anhydrous magnesium chloride in P4₂/mnm, #136, (001)-plane biaxial strain: +1% by PBEsol+D3 => harmonic mean of the directional hole effective masses 1.431 m_e, total energy per atom referenced to zero strain 0.855 meV per atom, mean in-plane stress σ∥ (positive = tensile) 0.723 GPa
Ga₂PN in P4̄m2, #115 by PBEsol => lowest optical-branch frequency at the BZ center (negative for an imaginary mode) 127.2 1/cm
Ta5AlC6 in Pmmm by PET-MAD-S 1.6 (machine-learned potential) => bulk modulus B 274 GPa
2H-moly disulfide in P6₃/mmc, #194, at 0.5 gigapascals by GFN1-xTB (tight binding) (remark: doubtful: it relaxed to a cell whose proportions differ from the given one's by over 8%) => cell volume per atom 17.8 Å³ per atom; vs measured: MoS2 (P63/mmc) at ambient pressure: volume 17.86 Å³/atom (diffraction)
rock-salt germanium(II) telluride, (001)-plane biaxial strain: -3% by PBEsol => mass density 6.862 g/cm3, mean nearest-neighbour distance 2.865 Å, shortest bond length from Ge to its first coordination sphere 2.865 Å, longest Ge–neighbour distance in the first coordination sphere 2.955 Å, εzz (z normal to the (001) plane) 0.006 %; vs measured: unstrained GeTe (β, cubic, Fm-3m): density 6.19 g/cm³
Co₆PtNi in P6̄m2, #187, under uniaxial strain of +2% in the [112̄0] direction by WC => density of states within about 0.2 eV of the Fermi energy 0.689 states/eV per atom, degree of spin polarisation around EF -49.69 %, maximum atom-resolved spin moment 1.740 μB
trigonal Te in P3121, -3% biaxial strain in the (0001) plane by LDA => lowest optical-branch frequency at the BZ center (negative for an imaginary mode) 75.37 1/cm
TaVO₅ in P2/m, #10 by r²SCAN => mean bond length between the V site and its 6 nearest neighbours 1.898 Å
TiMoS₂Se₂ in Pm, #6 by PBE+D3(BJ) => cell volume per atom 18.6 Å³ per atom
Li₃WBr₆ in Fm3̄m, #225 by PBEsol => density of states within about 0.2 eV of the Fermi energy 0.859 states/eV per atom
In₂GaBP₄ in Pm, #6 by PBEsol (remark: doubtful: the gap is so narrow that the bands may be inverted) => electron band mass 0.22 m_e
2H-carborundum in P6₃mc, #186, at 15 gigapascals by PBE => cell volume per atom 9.9 Å³ per atom; vs measured: SiC (P63mc) at ambient pressure: volume 10.34 Å³/atom (diffraction)
GeBiInSe₄, free-standing 2D crystal by PBEsol => IP 5.60 eV
SbBN₂ in P3̄m1, #164 by rev-vdW-DF2 => lowest optical-branch frequency at the BZ center (negative for an imaginary mode) 10.57 1/cm
LaMnCo in Imma, #74, biaxially strained by +3% in the (001) plane, cell otherwise fixed by PET-OMat-S (machine-learned potential) => total energy per atom referenced to zero strain 11.43 meV per atom, mean in-plane stress σ∥ (positive = tensile) 3.515 GPa
ScFe₂O₄ in I4₁/a, #88 by PBE+U => cell volume per atom 10.8 Å³ per atom